Computed values

Experiment gives unstrained BaSiN2 (Cmce) an optical gap of 4.1 eV (roughly, at an unstated temperature). With RS-DDH, we obtain for BaSiN2 (I-42d, No. 122) ((110)-plane biaxial strain: +1.6%) a computed band gap of 3.48 eV.

With optB88-vdW, we obtain for NiSn (P63/mmc) (remark: without LO-TO splitting) a highest zone-center phonon frequency of 267 cm-1.

Calculations on Nb2VMo (Fm-3m) with RPA@r²SCAN yield a formation energy of -0.05 eV/atom.

Calculations on Sn4S7Se (R3m) with HSE06 yield a computed smallest direct gap of 1.815 eV.

Calculations on MnIn2 (P4/mmm, No. 123) with LDA yield a lowest optical phonon at the zone centre (negative if imaginary) of 88.50 cm⁻¹.

Calculations on Au3Ag2 (C2/m) (at 8 GPa) with MACE-MPA-0 (machine-learned potential) yield a volume of 16.9 Å³/atom.

Calculations on NaBi2 (Fd-3m, No. 227) with MS2 (remark: doubtful) yield a density of states within about 0.2 eV of the Fermi level of 0.635 states/eV per atom.

With HSE06, we obtain for La2Ni2Ga (Immm) (on the lattice of Y2Ni2Ga) a density of states within about 0.2 eV of the Fermi level of 0.500 states/eV per atom.

Experimentally, unstrained BaMoO4 (scheelite, I41/a) has an optical gap of 4.3 eV (powder, solid-state synthesis at 900 C, crystallite size 154 nm, UV-Vis absorption). With DD-r²SCANH, we obtain for scheelite-type BaMoO4 (I41/a) (+2.4% uniaxial strain along [100], other dimensions held) a computed band gap of 7.04 eV.

Calculations on Ga2Al3P3As2 (Imm2, No. 44) with r2SCAN yield a hole mass (harmonic mean over directions) of 0.271 m_e.

With r²SCAN+rVV10, we obtain for Sn2CuIn (P4/mmm, No. 123) (remark: doubtful) a mean Fermi velocity of 10.71 10⁵ m/s.

With PBEsol, we obtain for cadmium selenide (CdSe) (P3121, No. 152) a lattice constant c of 9.760 Å.

Calculations on Sn2TiO4 (P-3m1, No. 164) with PBEsol yield a lowest optical phonon at the zone centre (negative if imaginary) of -179.5 cm⁻¹, a mean electronic relative permittivity of 6.384, a long-wavelength refractive index (mean over directions) of 2.527 and a birefringence (extraordinary less ordinary index) of 0.171.

With TPSS, we obtain for Au2In3Ag (R3m, No. 160) a density of states within about 0.2 eV of the Fermi level of 0.332 states/eV per atom.

As measured, CuV2O6 (P-1) has an ordered moment of 0.72 μB (for Cu, assuming one of two possible magnetic structures, extrapolated to 0 K, by neutron diffraction, on a powder). Calculations on copper metavanadate (CuV2O6) (P-1, No. 2) (+0.5% strain applied along the [001] axis) with HSE06 yield a largest spin moment on one atom of 0.769 μB, an energy relative to the unstrained cell of 0.067 meV/atom and a uniaxial stress, positive in tension of 0.381 GPa.

With optPBE-vdW, we obtain for NiYSe (Amm2) a volume of 18.5 Å³/atom.

Calculations on ordered MgBr0.5I1.5 (Pm, No. 6) (-3% strain applied along the [010] axis) with r²SCAN+D3(BJ) yield a volume of 32.1 Å³/atom.

With LDA+U, we obtain for aluminum vanadate (AlVO4) (F-43m, No. 216) a volume of 21.0 Å³/atom.

With GAM, we obtain for CuHg2GaSe4 (I-4) a formation energy of -0.23 eV/atom.

With SevenNet-0 (machine-learned potential), we obtain for MAX-phase V2GaC ((0001)-plane biaxial strain: +3%) (remark: without LO-TO splitting) a highest zone-center phonon frequency of 526 cm-1.

Experiment gives unstrained BaZrO3 (perovskite, Pm-3m) a static permittivity of 40 (ceramic). Calculations on barium zirconate (BaZrO3) (I4/mcm, No. 140) ((001)-plane biaxial strain: -1.5%) with r2SCAN yield a static dielectric constant of 43.4.

With BLYP, we obtain for Ca4PTe2Cl (I4/mmm, No. 139) a mean electronic relative permittivity of 5.836, a long-wavelength refractive index (mean over directions) of 2.416 and a birefringence (extraordinary less ordinary index) of -0.012.

With LDA, we obtain for Rb2Sb2STe2Se (P1, No. 1) (remark: doubtful) a hole mass (harmonic mean over directions) of 0.718 m_e.

With PET-OMAD-S (machine-learned potential), we obtain for ordered Ga0.25Al0.75As (P3m1, No. 156) a volume of 22.9 Å³/atom.

With PBEsol, we obtain for Ba2LaNbO6 (C2/m, No. 12) (+2% strain applied along the [100] axis) a computed smallest direct gap of 3.236 eV.

As measured, unstrained AlN (wurtzite, P63mc) has a band gap of 6.1 eV (single crystal, 1.7 K, optical reflectance plus estimated exciton binding energy). With HSE06, we obtain for wurtzite aluminum nitride (P63mc, No. 186) (applied [0001]–[1-100] shear of +2.25%) a computed smallest direct gap of 5.620 eV, an energy relative to the unstrained cell of 2.015 meV/atom and a shear stress of 2.769 GPa.

With PBEsol, we obtain for Cd5Se2Te3 (R3m) a volume of 31.7 Å³/atom.

With r²SCAN+SOC, we obtain for ZrAu3 (P63/mmc, No. 194) a formation energy of -0.48 eV/atom.

With HSE06, we obtain for PbGaAlSe4 (P4/nbm) (on the lattice of PbGaAlS4) a lowest optical phonon at the zone centre (negative if imaginary) of 24.14 cm⁻¹.

Calculations on In4GaN3As2 (R3m, No. 160) with N12 yield a volume of 18.9 Å³/atom.

Calculations on K4SSe (R-3m) with PBEsol yield an elastic constant C33 of 30.12 GPa, an elastic constant C44 of 10.18 GPa, a Poisson's ratio (Hill average) of 0.287, a longitudinal speed of sound in a polycrystal of 3.832 km/s, a transverse speed of sound in a polycrystal of 2.095 km/s and an elastic Debye temperature of 212.8 K.

With MS-PBEl, we obtain for ZnSbO2F (P21/m, No. 11) a computed smallest direct gap of 3.114 eV.